Calculated properties

In$_2$B$_3$As$_2$Sb$_3$ (Imm2) by r2SCAN+rVV10 => DOS within ~0.2 eV of E$_F$ 0.136 states/eV per atom
NbCoAg (P6$_3$/mmc) by rVV10 => DOS within ~0.2 eV of E$_F$ 1.337 states/eV per atom, spin polarization around the Fermi energy -41.00 %, maximum local spin moment 1.162 Bohr magnetons
CaB$_2$C$_2$ (Pnnm) by AM05 => DOS within ~0.2 eV of E$_F$ 0.072 states/eV per atom
MgWF$_6$ (Fm$\bar{3}$m) by rSCAN (remark: doubtful: the average over energy may be far from the value at the Fermi level itself, and can even change the other way) => DOS within ~0.2 eV of E$_F$ 1.817 states/eV per atom
TiNi2In (Fm-3m) by optB88-vdW => DOS within ~0.2 eV of E$_F$ 0.908 states/eV per atom, mean Fermi velocity ⟨v$_F$⟩ 2.765 10⁵ m/s
CoNiSi2 (P4mm) by PBEsol+SOC => DOS within ~0.2 eV of E$_F$ 0.535 states/eV per atom
Fe$_3$PdN (Pm$\bar{3}$m) by SCAN => DOS within ~0.2 eV of E$_F$ 0.642 states/eV per atom, spin polarization around the Fermi energy -79.49 %, maximum local spin moment 2.872 Bohr magnetons
Zr$_4$PdAg (Cmmm) by rev-vdW-DF2 => DOS within ~0.2 eV of E$_F$ 0.554 states/eV per atom
HfNi$_2$Ga (Fm$\bar{3}$m), in the TiNi$_2$Ga lattice by HSEsol (remark: doubtful: the cells may be in different spin or electronic states, so their differences needn't come from the stated change) => DOS within ~0.2 eV of E$_F$ 0.439 states/eV per atom
IrAl$_3$ (P2/c), in the AgAl$_3$ lattice by DFT (LDA) => DOS within ~0.2 eV of E$_F$ 0.430 states/eV per atom
LaTiPt2Al (I-4m2) by DFT-r2SCAN => DOS within ~0.2 eV of E$_F$ 0.979 states/eV per atom, direction-averaged Drude plasma frequency 3.004 eV, ω$_p$ (basal plane) 3.497 eV, c-axis Drude plasma frequency 1.617 eV, direction-averaged ρλ 16.90 10⁻¹⁶ Ω m², basal-plane ρλ 12.72 10⁻¹⁶ Ω m²
dititanium nitride (Ti$_2$N) (P$\bar{3}$m1), in the Hf$_2$N lattice by WC => DOS within ~0.2 eV of E$_F$ 1.015 states/eV per atom, mean Fermi velocity ⟨v$_F$⟩ 1.985 10⁵ m/s
Zr$_5$TaAu$_2$ (P$\bar{4}$m2) by DFT-PBEsol => DOS within ~0.2 eV of E$_F$ 0.863 states/eV per atom, G$_H$ 69.22 GPa, modulus of elasticity (Hill average) 179.0 GPa, stiffness matrix element C11 269.8 GPa, stiffness matrix element C12 75.73 GPa, stiffness matrix element C13 79.43 GPa
HfZr2C2 (R-3m), on the lattice of HfTi2C2 by LAK => DOS within ~0.2 eV of E$_F$ 0.306 states/eV per atom
GaSnO$_2$ (R$\bar{3}$m) by DFT-r2SCAN => DOS within ~0.2 eV of E$_F$ 0.093 states/eV per atom, direction-averaged Drude plasma frequency 6.656 eV, ω$_p$ (basal plane) 8.073 eV, direction-averaged ρλ 16.72 10⁻¹⁶ Ω m², basal-plane ρλ 11.46 10⁻¹⁶ Ω m²
MoRh2Al (I4/mmm) by DFT-HSE06 => DOS within ~0.2 eV of E$_F$ 0.366 states/eV per atom, spin polarization around the Fermi energy 35.38 %, maximum local spin moment 0.536 Bohr magnetons
ZrNbWPd (Immm) by DFT-r2SCAN => DOS within ~0.2 eV of E$_F$ 0.753 states/eV per atom
Heusler TaCo$_2$Al, -0.75% [110] uniaxial strain by mBEEF => DOS within ~0.2 eV of E$_F$ 0.204 states/eV per atom, mean Fermi velocity ⟨v$_F$⟩ 4.947 10⁵ m/s, spin polarization around the Fermi energy 100 %, maximum local spin moment 1.146 Bohr magnetons, strain energy per atom 0.733 meV/atom, tension-positive uniaxial stress -2.393 GPa; vs experiment: unstrained TaCo2Al (Fm-3m): ordered moment 0.75 μB (for Co)
GaB4P5 (R3m) by DFT-PBEsol => DOS within ~0.2 eV of E$_F$ 0.106 states/eV per atom, G$_H$ 88.57 GPa, modulus of elasticity (Hill average) 218.6 GPa, stiffness matrix element C11 251.5 GPa, stiffness matrix element C12 46.99 GPa, stiffness matrix element C13 81.66 GPa
Mo$_2$GaC MAX phase, +2% [1$\bar{1}$00] uniaxial strain by AM05 => DOS within ~0.2 eV of E$_F$ 0.565 states/eV per atom, strain energy per atom 3.444 meV/atom, tension-positive uniaxial stress 4.399 GPa
LiRh$_2$Ge (Fm$\bar{3}$m), in the LiCu$_2$Ge lattice by DFT-PBEsol => DOS within ~0.2 eV of E$_F$ 0.248 states/eV per atom, mean Fermi velocity ⟨v$_F$⟩ 8.626 10⁵ m/s, direction-averaged Drude plasma frequency 6.300 eV, direction-averaged ρλ 10.86 10⁻¹⁶ Ω m²
PdPtNi$_2$Ge$_2$ (P4mm) by DFT-PBEsol => DOS within ~0.2 eV of E$_F$ 0.192 states/eV per atom, G$_H$ 51.16 GPa, modulus of elasticity (Hill average) 141.3 GPa, stiffness matrix element C11 242.3 GPa, stiffness matrix element C12 177.6 GPa, stiffness matrix element C13 155.8 GPa
WVS3Se (P3m1, No. 156) by rVV10 => DOS within ~0.2 eV of E$_F$ 0.330 states/eV per atom, spin polarization around the Fermi energy -62.09 %, G$_H$ 32.04 GPa, modulus of elasticity (Hill average) 80.32 GPa, stiffness matrix element C11 186.3 GPa, stiffness matrix element C12 47.71 GPa
perovskite Ti$_3$AlC, +0.75% [110] uniaxial strain by DFT-r2SCAN => DOS within ~0.2 eV of E$_F$ 0.567 states/eV per atom, strain energy per atom 0.620 meV/atom, tension-positive uniaxial stress 1.825 GPa